| Formula | Space group | System | Method | Remark | Mean atomic volume [A^3/atom] | observed |
|---|---|---|---|---|---|---|
| YTaO4 | I-4m2 | - | DFT (PBE) | - | 15.0 | YTaO4 (P2/c): volume = 12.21 Å³/atom (diffraction) |
| Ga3AlO6 | Cm | biaxial ε_∥ = -3%, (001) plane | PET-OMat-S (machine-learned potential) | - | 10.2 | - |
| Ti3InN | Pm-3m | - | SevenNet-l3i5 (machine-learned potential) | - | 14.8 | - |
| NaGaSeTe | P-6m2 | - | r²SCAN+D3(BJ) | - | 31.1 | - |
| YSc4N5 | I4/m | - | DFT (LDA) | - | 11.5 | - |
| Hg2Ga2SSe3 | P3m1 | - | PBE+D3(BJ) | - | 23.9 | - |
| CoPtNi6Si4 | Pm | -0.8% uniaxial strain parallel to [010] | MACE-MPA-0 (machine-learned potential) | - | 11.4 | - |
| TaW | Cmme | -0.5% biaxial strain in the (100) plane | EAM (force field) | - | 16.7 | - |
| TaVCo6 | P-6m2 | - | DFT (r2SCAN) | - | 11.1 | - |
| Fe7Ge4 | P-6m2 | biaxial ε_∥ = +1%, (11-20) plane | CHGNet 0.3.0 (machine-learned potential) | - | 12.9 | - |
| SnSb2Te4 | I-4m2 | -1% uniaxial strain along [001] | PET-OMAD-S (machine-learned potential) | - | 31.9 | unstrained SnSb2Te4 (R-3m): volume = 31.94 Å³/atom (diffraction) |
| HfTi2IrSi4 | Pm | - | MACE-MPA-0 (machine-learned potential) | - | 15.0 | - |
| TaAl2 | Cmmm | - | AM05 | - | 15.8 | - |
| TaVO5 | I4mm | at 16 GPa | DFT (PBEsol) | - | 15.0 | TaVO5 (Pnma) at ambient pressure: volume = 16.19 Å³/atom (diffraction) |
| InGaAlN3 | P3m1 | -1.5% biaxial strain in the (0001) plane | PET-MAD-S 1.6+D3(BJ) (machine-learned potential) | - | 12.0 | - |
| ZrTiSe4 | P-4m2 | - | MACE-MPA-0 (machine-learned potential) | - | 22.7 | ZrTiSe4 (P2/m): volume = 23.13 Å³/atom (diffraction) |
| Al2SnO5 | Cmcm | - | rigid-ion Morse (force field) | - | 10.8 | - |
| rock-salt NaF | - | - | DFT (PBE) | - | 12.9 | volume = 12.49 Å³/atom (341 K, diffraction) |
| Ag3Cu3Sn2 | Pm | +1% uniaxial strain along [001] | PET-MAD-S 1.6 (machine-learned potential) | - | 16.5 | - |
| GeBiGaSe4 | I-4m2 | - | PET-OMAD-S (machine-learned potential) | - | 23.9 | - |
| Sr2HfRuO6 | I4/m | - | SevenNet-l3i5 (machine-learned potential) | - | 13.2 | - |
| CsLuS2 | R-3m | - | PET-OMat-S (machine-learned potential) | - | 28.1 | - |
| ScAlO3 | I4/mcm | - | DFT (PBEsol) | - | 9.3 | ScAlO3 (Pnma): volume = 9.30 Å³/atom (283 K, diffraction) |
| K5Ag3 | P3m1 | - | PET-OMat-S (machine-learned potential) | - | 52.1 | - |
| NbAlN2 | P-3m1 | biaxial ε_∥ = +1.2%, (0001) plane | DFT (LDA) | - | 9.6 | - |
| In3Ga2AlAs6 | P3m1 | - | PET-OMat-S+D3(BJ) (machine-learned potential) | - | 25.7 | - |
| MgZnW2O8 | P2 | biaxial ε_∥ = +1%, (001) plane | PET-OMAD-S (machine-learned potential) | - | 11.1 | - |
| Mg7V | I4/mmm | - | PET-OMat-S (machine-learned potential) | doubtful | 21.6 | - |
| HfTiO4 | Pmn2_1 | +3% uniaxial strain parallel to [010] | DFT (PBEsol) | - | 18.6 | - |
| PbIn2ZrO6 | R32 | pressure: 4.5 GPa | DFT (r2SCAN) | - | 13.2 | - |
| HfNbN2 | Cm | - | PET-OMAD-S (machine-learned potential) | - | 11.0 | - |
| Cd2MgS2Se | P3m1 | - | PBE+D3(BJ) | - | 25.1 | - |